With r2SCAN+U, we obtain for OsFeO₄ (space group I4₁md, no. 109) a modulus of rigidity (G) of 94 GPa and a Young's modulus (Y) of 248 GPa.

With DFT (r2SCAN), we obtain for MgGeB₂O₆ (space group R3̄, no. 148) a modulus of rigidity (G) of 107 GPa and a Young's modulus (Y) of 266 GPa.

With r2SCAN+rVV10, we obtain for SrBa₅Te₂O₁₂ (space group P1̄, no. 2) a modulus of rigidity (G) of 32 GPa and a Young's modulus (Y) of 88 GPa.

With DFT (r2SCAN), we obtain for HfTaPt4 (space group Amm2) a modulus of rigidity (G) of 80 GPa and a Young's modulus (Y) of 215 GPa.

Calculations on LiMgV4N6 (space group P6322) with DFT (r2SCAN) yield a modulus of rigidity (G) of 192 GPa and a Young's modulus (Y) of 465 GPa.

With r2SCAN+rVV10, we obtain for WLi₂Se₄ (space group I4̄, no. 82) a modulus of rigidity (G) of 9 GPa and a Young's modulus (Y) of 23 GPa.

Calculations on Ir₃HfH (space group Pm3̄m, no. 221) with DFT (r2SCAN) yield a modulus of rigidity (G) of 180 GPa and a Young's modulus (Y) of 450 GPa.

With r2SCAN+rVV10, we obtain for AlPbAsO₆ (space group P312, no. 149) a modulus of rigidity (G) of 106 GPa and a Young's modulus (Y) of 268 GPa.

Calculations on cubic BaFeO3 (space group Pm-3m) with r2SCAN+U yield a modulus of rigidity (G) of 95 GPa and a Young's modulus (Y) of 235 GPa.

Calculations on ScYCa₄N₄ (space group P2/m, no. 10) with DFT (r2SCAN) yield a modulus of rigidity (G) of 23 GPa and a Young's modulus (Y) of 61 GPa.

Calculations on GaLaO (space group Cmcm, no. 63) with DFT (r2SCAN) yield a modulus of rigidity (G) of 37 GPa and a Young's modulus (Y) of 92 GPa.

Calculations on Sn₃Te₂Se (space group Cm, no. 8) with r2SCAN+rVV10 yield a modulus of rigidity (G) of 23 GPa and a Young's modulus (Y) of 57 GPa.

Calculations on Ga₄AuAg₃Te₈ (space group P4̄, no. 81) with r2SCAN+rVV10 yield a modulus of rigidity (G) of 18 GPa and a Young's modulus (Y) of 49 GPa.

Calculations on skutterudite Ru₄PrP₁₂ with DFT (r2SCAN) yield a modulus of rigidity (G) of 111 GPa and a Young's modulus (Y) of 275 GPa.

Calculations on SnZnPt (space group F4̄3m, no. 216) with DFT (r2SCAN) yield a modulus of rigidity (G) of 25 GPa and a Young's modulus (Y) of 69 GPa.

With DFT (r2SCAN), we obtain for Al4GeO8 (space group P21) a modulus of rigidity (G) of 79 GPa and a Young's modulus (Y) of 205 GPa.

Calculations on thallium(I) iodate (TlIO₃) (space group R3m, no. 160) with DFT (r2SCAN) yield a modulus of rigidity (G) of 15 GPa and a Young's modulus (Y) of 37 GPa.

With DFT (r2SCAN), we obtain for Os₈Hf₇Lu (space group Pm3̄m, no. 221) a modulus of rigidity (G) of 124 GPa and a Young's modulus (Y) of 316 GPa.

Calculations on VPtO₄ (space group Pc, no. 7) with r2SCAN+U yield a modulus of rigidity (G) of 108 GPa and a Young's modulus (Y) of 282 GPa.

When Ta (P42/mnm) is measured, the Young's modulus is 188 GPa (film, nanoindentation). When Ta (bcc, Im-3m) is measured, the shear modulus is 69.2 GPa. Calculations on beta-Ta (space group P42/mnm) with DFT (r2SCAN) yield a modulus of rigidity (G) of 66 GPa and a Young's modulus (Y) of 178 GPa.

Calculations on Ag6Mg3Ge4O12 (space group C2/m) with DFT (r2SCAN) yield a modulus of rigidity (G) of 59 GPa and a Young's modulus (Y) of 153 GPa.

Calculations on Al₇Ir₈Mg (space group Pm3̄m, no. 221) with DFT (r2SCAN) yield a modulus of rigidity (G) of 143 GPa and a Young's modulus (Y) of 359 GPa.

Experiment gives Si3N4 (phase not stated) a shear modulus of 121.4 GPa (ceramic, ultrasonic sound velocity) and a Young's modulus of 290 GPa (ceramic, 293 K, 97% dense). Calculations on willemite-II silicon nitride (space group I4̄3d, no. 220) with DFT (r2SCAN) yield a modulus of rigidity (G) of 165 GPa and a Young's modulus (Y) of 412 GPa.

With DFT (r2SCAN), we obtain for SnNb₂Ta (space group Ama2, no. 40) a modulus of rigidity (G) of 37 GPa and a Young's modulus (Y) of 103 GPa.